Q: What does LAK give for a (110) slab of zinc-blende gallium monophosphide (9.6 Å slab)?
A: The valence band maximum below the vacuum level is 5.73 eV.
In experiments on it, the ionisation energy is 6.01 eV ((110) face).

Q: What does PBE give for a (110) slab of Fe₂CoNi (P4/mmm, no. 123) (8.1 Å slab)?
A: The mean density of states in a window of roughly ±0.2 eV centred on EF is 0.726 states/eV per atom, the spin polarization ratio near the Fermi energy is -62.92 % and the largest on-site spin moment is 2.974 Bohr magnetons.

Q: What does r2SCAN give for a (110) slab of TiW₆ (C2/m, no. 12) (13.0 Å slab)?
A: The work function Φ is 4.54 eV.

Q: What does PBE+D3 give for a two-dimensional crystal of Bi₂SSeTe (R3m, no. 160) (thickness 1 layer) (remark: doubtful)?
A: The CBM depth below vacuum is 4.93 eV.